Simulation summary

Q: What does HSE give for NaLi2CuTiSe4 (#111) (-1% biaxial strain in the (001) plane)?
A: The calculated VBM–CBM gap is 2.60 eV.

Q: What does GLLB-SC give for WSSe (#187) (P-6m2 order with 30% unlike pairs)?
A: The calculated VBM–CBM gap is 1.19 eV.
Measurements on WSSe (P3m1) find an optical gap of 1.84 eV (film, 1 layer, photoluminescence band centre).

Task: estimate the HSE result for Sr2RuSnO6 (#123) (at 5 GPa).
Answer: calculated VBM–CBM gap 0.00 eV

Q: What does GW (G₀W₀@PBE) give for BeHgS2 (#160)?
A: The calculated VBM–CBM gap is 1.61 eV.

Q: What does HSE give for NaNbO2 (#194)?
A: The calculated VBM–CBM gap is 2.30 eV.

Task: estimate the r²SCAN result for Ge3Si (R-3m) (+0.5% biaxial strain in the (0001) plane).
Answer: calculated VBM–CBM gap 0.65 eV

Q: What does GGA-PBE give for Pb3HgTe4 (#160)?
A: The calculated VBM–CBM gap is 0.27 eV.

Q: What does PBE0@PBE give for α-Si3N4 (P31c)?
A: The calculated VBM–CBM gap is 6.87 eV.
Measurements on it find an optical gap of 5.6 eV (powder, diffuse reflectance edge).